Calculated properties

| crystal | symmetry | case | theory | remark | result | experiment |
|---|---|---|---|---|---|---|
| ordered ScIn0.5Ga0.5O3 | P-3m1 | -1.6% biaxial strain in the (0001) plane | PBEsol | - | unit-cell edge length a 3.307 Å; unit-cell parameter c 12.51 Å; mass per unit volume 5.195 g/cm^3; average nearest-neighbor distance 2.043 Å; minimum distance from O to its nearest neighbors 1.909 Å; maximum first-shell O–neighbour separation r_max 2.196 Å | - |
| Cu2NiF6 | P42/mnm | - | PBE+U | - | unit-cell edge length a 4.731 Å; unit-cell parameter c 9.402 Å | - |
| Ca4GeN4 | P21/c | -1.5% biaxial strain in the (010) plane | r2SCAN | - | unit-cell edge length a 9.094 Å; b-axis lattice constant 6.074 Å; unit-cell parameter c 10.94 Å; mass per unit volume 3.544 g/cm^3; average nearest-neighbor distance 2.104 Å; minimum distance from N to its nearest neighbors 1.875 Å | Ca4GeN4 (P21/c): a = 9.282, b = 6.043, c = 11.161 Å (on the paper's own axes) |
| BaFePO5 | C2 | - | PBE+U | - | unit-cell edge length a 12.94 Å; b-axis lattice constant 7.494 Å; unit-cell parameter c 7.618 Å; interaxial angle β in the conventional cell 90.00 ° | - |
| W2MoReTe8 | Pm | - | PBE+D3(BJ) | - | unit-cell edge length a 6.281 Å; b-axis lattice constant 3.451 Å; unit-cell parameter c 13.66 Å; mass per unit volume 9.398 g/cm^3; average nearest-neighbor distance 2.720 Å; interaxial angle β in the conventional cell 94.28 ° | - |
| LiCrNbO4 | P4322 | - | PBEsol | - | unit-cell edge length a 6.093 Å; unit-cell parameter c 8.044 Å; mass per unit volume 4.801 g/cm^3; average nearest-neighbor distance 1.938 Å | - |
| NiCdGa4Bi4 | C222 | at 3 GPa | PBEsol | - | unit-cell edge length a 6.402 Å; b-axis lattice constant 11.46 Å; unit-cell parameter c 6.213 Å; mass per unit volume 9.371 g/cm^3; average nearest-neighbor distance 2.677 Å; minimum distance from Ni to its nearest neighbors 2.591 Å | - |
| Ru3AuAlB7 | Pm | - | PBEsol | - | unit-cell edge length a 4.027 Å; b-axis lattice constant 2.913 Å; unit-cell parameter c 10.30 Å; mass per unit volume 8.300 g/cm^3; average nearest-neighbor distance 1.989 Å; interaxial angle β in the conventional cell 94.04 ° | - |
| TaTi2Al6 | C222 | at 20 GPa | r2SCAN | - | unit-cell edge length a 4.738 Å; b-axis lattice constant 8.185 Å; unit-cell parameter c 6.732 Å; mass per unit volume 5.579 g/cm^3; average nearest-neighbor distance 2.610 Å; minimum distance from Ta to its nearest neighbors 2.631 Å | - |
| Ti4VCrC4 | C2/m | - | LDA | - | unit-cell edge length a 14.09 Å; b-axis lattice constant 2.966 Å; unit-cell parameter c 5.126 Å; mass per unit volume 5.352 g/cm^3; average nearest-neighbor distance 2.039 Å; interaxial angle β in the conventional cell 97.34 ° | - |
| Ca3LuNiO6 | R-3c | - | PBE+U | - | unit-cell edge length a 9.328 Å; unit-cell parameter c 10.90 Å | - |
| NbVO5 | Pnma | +3.6% biaxial strain in the (001) plane | PBEsol | - | unit-cell edge length a 12.33 Å; b-axis lattice constant 5.752 Å; unit-cell parameter c 6.675 Å; mass per unit volume 3.142 g/cm^3; average nearest-neighbor distance 1.774 Å; minimum distance from V to its nearest neighbors 1.698 Å | - |
| PdTe2 | P-3m1 | +3.6% biaxial strain in the (0001) plane | PBEsol | - | unit-cell edge length a 4.184 Å; unit-cell parameter c 4.856 Å; mass per unit volume 8.155 g/cm^3; average nearest-neighbor distance 2.732 Å; minimum distance from Pd to its nearest neighbors 2.732 Å; maximum first-shell Pd–neighbour separation r_max 2.732 Å | unstrained PdTe2 (CdI2 type, P-3m1): density 8.29 g/cm³ (polycrystal); unstrained PdTe2 (trigonal 1T (CdI2 type), P-3m1): a = 4.037 Å (single crystal, X-ray diffraction) |
| MgZn2S2Se | P3m1 | +3% biaxial strain in the (0001) plane | PBE | - | unit-cell edge length a 4.099 Å; unit-cell parameter c 9.556 Å; mass per unit volume 3.560 g/cm^3; average nearest-neighbor distance 2.434 Å; minimum distance from Mg to its nearest neighbors 2.472 Å; maximum first-shell Mg–neighbour separation r_max 2.482 Å | - |
| C40 VSi2 | P6222 | +3% biaxial strain in the (0001) plane | PBEsol | - | unit-cell edge length a 4.661 Å; unit-cell parameter c 6.261 Å; mass per unit volume 4.529 g/cm^3; average nearest-neighbor distance 2.475 Å; minimum distance from V to its nearest neighbors 2.492 Å; maximum first-shell V–neighbour separation r_max 2.723 Å | unstrained VSi2 (C40, P6222): a = 4.572, c = 6.373 Å, density 4.71 g/cm³ (calculated from X-ray cell) |
| PdCoOS | R3m | +2.4% uniaxial strain along [0001] | PBEsol | - | unit-cell edge length a 2.990 Å; unit-cell parameter c 19.53 Å; mass per unit volume 7.034 g/cm^3; average nearest-neighbor distance 2.035 Å; minimum distance from O to its nearest neighbors 2.009 Å; maximum first-shell O–neighbour separation r_max 2.009 Å | - |
| ordered PtGe0.125Si0.875 | Pm | -3% uniaxial strain along [001] | PBEsol | - | unit-cell edge length a 5.983 Å; b-axis lattice constant 3.660 Å; unit-cell parameter c 10.89 Å; mass per unit volume 12.74 g/cm^3; average nearest-neighbor distance 2.412 Å; minimum distance from Ge to its nearest neighbors 2.485 Å | - |
| Pb2ZrGeO6 | Amm2 | - | PBEsol | - | unit-cell edge length a 7.603 Å; b-axis lattice constant 5.859 Å; unit-cell parameter c 6.053 Å; mass per unit volume 8.303 g/cm^3; average nearest-neighbor distance 1.986 Å | - |
| Li2MgSb2O7 | I4/mmm | - | PBE | - | unit-cell edge length a 3.925 Å; unit-cell parameter c 18.43 Å; mass per unit volume 4.603 g/cm^3; average nearest-neighbor distance 2.036 Å; minimum distance from O to its nearest neighbors 1.942 Å; maximum first-shell O–neighbour separation r_max 2.080 Å | - |
| MgHgZnS3 | P3m1 | -2.4% biaxial strain in the (0001) plane | PBEsol | - | unit-cell edge length a 3.875 Å; unit-cell parameter c 10.01 Å; mass per unit volume 4.929 g/cm^3; average nearest-neighbor distance 2.384 Å; minimum distance from Mg to its nearest neighbors 2.410 Å; maximum first-shell Mg–neighbour separation r_max 2.427 Å | - |
| R-Nb2O5 | C2/m | +1% uniaxial strain along [010] | PBEsol | - | unit-cell edge length a 12.80 Å; b-axis lattice constant 3.861 Å; unit-cell parameter c 3.955 Å; mass per unit volume 4.516 g/cm^3; average nearest-neighbor distance 1.864 Å; minimum distance from Nb to its nearest neighbors 1.786 Å | unstrained Nb2O5 (phase not stated): density 4.55 g/cm³ |
| TiZrGe | Cmcm | -2.4% biaxial strain in the (001) plane | PBEsol | - | unit-cell edge length a 3.735 Å; b-axis lattice constant 9.785 Å; unit-cell parameter c 5.685 Å; mass per unit volume 6.768 g/cm^3; average nearest-neighbor distance 2.615 Å; minimum distance from Ti to its nearest neighbors 2.578 Å | - |
| FeNiAsCl | Pmm2 | - | rev-vdW-DF2 | not the ground state | unit-cell edge length a 3.486 Å; b-axis lattice constant 3.530 Å; unit-cell parameter c 5.804 Å; mass per unit volume 5.231 g/cm^3; average nearest-neighbor distance 2.357 Å | - |
| CsTiBr3 | P63/mmc | - | PBE | - | unit-cell edge length a 7.979 Å; unit-cell parameter c 6.022 Å; mass per unit volume 4.206 g/cm^3; average nearest-neighbor distance 2.914 Å; minimum distance from Cs to its nearest neighbors 3.843 Å; maximum first-shell Cs–neighbour separation r_max 3.990 Å | a = 7.656, c = 6.357 Å (diffraction) |
| full-Heusler TiNi2In | - | - | r2SCAN | - | unit-cell edge length a 6.072 Å; mass per unit volume 8.310 g/cm^3; average nearest-neighbor distance 2.629 Å; minimum distance from In to its nearest neighbors 2.629 Å; maximum first-shell In–neighbour separation r_max 2.629 Å | a = 6.098 Å (X-ray diffraction) |
| In5GaP6 | Pm | - | LDA | - | unit-cell edge length a 7.058 Å; b-axis lattice constant 4.071 Å; unit-cell parameter c 9.982 Å; mass per unit volume 4.803 g/cm^3; average nearest-neighbor distance 2.461 Å; interaxial angle β in the conventional cell 90.06 ° | - |
| FeNiCl4 | C2/m | - | rev-vdW-DF2 | - | unit-cell edge length a 11.62 Å; b-axis lattice constant 3.470 Å; unit-cell parameter c 6.060 Å; mass per unit volume 3.538 g/cm^3; average nearest-neighbor distance 2.407 Å; interaxial angle β in the conventional cell 100.1 ° | - |
| Al2TaNbS8 | C2 | +3% biaxial strain in the (001) plane | PBEsol | - | unit-cell edge length a 7.938 Å; b-axis lattice constant 10.23 Å; unit-cell parameter c 7.577 Å; mass per unit volume 3.152 g/cm^3; average nearest-neighbor distance 2.271 Å; minimum distance from Nb to its nearest neighbors 2.280 Å | - |
| B2CS | R3m | - | PBEsol | - | unit-cell edge length a 2.891 Å; unit-cell parameter c 14.80 Å; mass per unit volume 3.054 g/cm^3; average nearest-neighbor distance 1.685 Å; minimum distance from C to its nearest neighbors 1.574 Å; maximum first-shell C–neighbour separation r_max 1.698 Å | - |
| tetragonal potassium niobium oxide | - | - | PBEsol | - | unit-cell edge length a 3.969 Å; unit-cell parameter c 4.060 Å; mass per unit volume 4.673 g/cm^3; average nearest-neighbor distance 2.096 Å; minimum distance from K to its nearest neighbors 2.771 Å; maximum first-shell K–neighbour separation r_max 2.908 Å | a = 4.002, c = 4.064 Å (tetragonal perovskite); KNbO3 (distorted perovskite, Amm2): density 4.62 g/cm³ |
| Ta2O5 (tantala) | Pmm2 | -1.5% uniaxial strain along [010] | PBEsol | - | unit-cell edge length a 3.834 Å; b-axis lattice constant 7.200 Å; unit-cell parameter c 6.228 Å; mass per unit volume 8.535 g/cm^3; average nearest-neighbor distance 1.933 Å; minimum distance from O to its nearest neighbors 1.926 Å | unstrained Ta2O5 (phase not stated): density 8.02 g/cm³ |
| SrCr3O7 | Pmmn | - | PBE+U | - | unit-cell edge length a 5.390 Å; b-axis lattice constant 10.70 Å; unit-cell parameter c 5.332 Å | - |